Crystal, Space group, Method, Formation energy [eV per atom], expt.
CsTiO6I, P312, r2SCAN+D3(BJ), -1.72, -
YSc2AlN4, R3m, r²SCAN, -1.85, -
Ta2AgGa5, P4/mmm, r²SCAN, 0.01, -
GaS (gallium(II) sulfide), Fmm2, LDA, -0.77, GaS (P63/mmc): formation enthalpy -210 kJ/mol (298 K)